ordered GaTe0.5Se0.5 (R3m), two-dimensional (2D) nanosheet, 3 monolayers
functional: HSE06@PBE
calculated direct gap Eg,dir: 1.296 eV
measured: GaTe0.5Se0.5 (alloy, monoclinic, C2/m): band gap 1.8 eV (nanostructure, photoluminescence)

ordered Sn0.5Ge0.5O2 (P-42_1m)
functional: HSE06@PBE
calculated direct gap Eg,dir: 2.873 eV

ordered Sn0.5Si0.5SSe (Pm), two-dimensional (2D) nanosheet, layer count 1
functional: HSE06
calculated direct gap Eg,dir: 1.422 eV

SnSi2Ge3 (Imm2)
functional: HSE06@PBE
calculated direct gap Eg,dir: 1.160 eV

Y2GeI2 (R-3m), two-dimensional (2D) nanosheet, 2 monolayers
functional: LDA
remark: doubtful: the gap is so narrow that the bands may be crossed or inverted
calculated direct gap Eg,dir: 0.416 eV

Al2InP2As (P3m1), (11-20) surface plane, t_film = 10.0 Å
functional: LDA
calculated direct gap Eg,dir: 1.147 eV

Sc2InN3 (C2/m)
functional: PBEsol
calculated direct gap Eg,dir: 0.805 eV

ordered Ga0.5Al1.5O3 (R-3), (11-20) surface plane, t_film = 7.3 Å
functional: HSE06
calculated direct gap Eg,dir: 4.978 eV
measured: Ga0.5Al1.5O3 (alloy, R-3c): band gap 7.88 eV (film, XPS energy-loss onset)